Sc2HfInC in P4/mmm; DFT-LDA; average volume per atom: 17.5 A^3/atom
YZnSn2 in P4/nmm, tetragonal; rev-vdW-DF2; average volume per atom: 23.1 A^3/atom
MnP-type NiSi in Pnma; HISS; average volume per atom: 11.6 A^3/atom [experiment: volume = 12.09 Å³/atom (diffraction)]
HgTl2PbCl4 in C2/m, monoclinic; DFT-LDA; average volume per atom: 27.3 A^3/atom
PbSnTe2 in R-3m, rhombohedral; r2SCAN meta-GGA; average volume per atom: 33.6 A^3/atom
zinc-blende gallium(III) arsenide; PET-MAD-S 1.6+D3(BJ) (machine-learned potential); average volume per atom: 22.4 A^3/atom [experiment: volume = 22.59 Å³/atom (diffraction)]
Zn3SnTe4 in I-42m, tetragonal; DFT (PBEsol); average volume per atom: 31.6 A^3/atom
Rb3PSe4 in I-43m, cubic; PET-OMAD-S (machine-learned potential); average volume per atom: 33.7 A^3/atom
ErFe2Si2 in I4/mmm, tetragonal; r2SCAN meta-GGA (remark: doubtful: the cell isn't fully relaxed); average volume per atom: 14.8 A^3/atom
gamma-TiCu, (110) plane strained biaxially by +1.5%; EAM (force field); average volume per atom: 15.1 A^3/atom [experiment: unstrained TiCu (P4/nmm): volume = 14.22 Å³/atom (diffraction)]
CoNi4Al5 in P4/mmm, tetragonal; OFR2; average volume per atom: 11.6 A^3/atom
Ge3C in R3m, -1.5% uniaxial strain along [11-20]; PET-OMat-S (machine-learned potential); average volume per atom: 17.5 A^3/atom
Mg2CdZn2Se5 in R3m, +1.5% biaxial strain in the (0001) plane; PBEsol+D3(BJ); average volume per atom: 25.1 A^3/atom
Mo2Ag2Cu in I4mm, at 8 GPa; EAM (force field) (remark: doubtful: it relaxed to a cell whose proportions differ from the given one's by over 8%); average volume per atom: 15.4 A^3/atom
Al3NAs2 in P3m1, trigonal; DFT-LDA; average volume per atom: 17.9 A^3/atom
Zn6S5Te in Cm, monoclinic, -1% strain applied along the [010] axis; Stillinger-Weber (force field); average volume per atom: 21.4 A^3/atom
GaTeH in P1, triclinic; r2SCAN+D3(BJ); average volume per atom: 25.5 A^3/atom
BaHBr2 in P2/m, monoclinic; r2SCAN meta-GGA; average volume per atom: 29.2 A^3/atom
SnAs (tin arsenide) in P6_3/mmc, hexagonal; DFT (PBEsol) (remark: doubtful: two programs disagree under PBEsol); average volume per atom: 28.3 A^3/atom
B2 ruthenium aluminide in Pm-3m, cubic; r2SCAN-L; average volume per atom: 13.4 A^3/atom [experiment: volume = 13.39 Å³/atom (diffraction)]
InGa3P3Sb in P3m1, trigonal; PET-MAD-S 1.6 (machine-learned potential); average volume per atom: 23.7 A^3/atom
ScInS2 in R-3m, rhombohedral, (0001) plane strained biaxially by -1%; r2SCAN meta-GGA; average volume per atom: 22.4 A^3/atom
Hg3Se2Te in P3m1, trigonal; PET-OMAD-S (machine-learned potential); average volume per atom: 30.7 A^3/atom
In4GaAs4Sb in I-4m2, tetragonal, (001) plane strained biaxially by +1.5%; r2SCAN meta-GGA; average volume per atom: 29.0 A^3/atom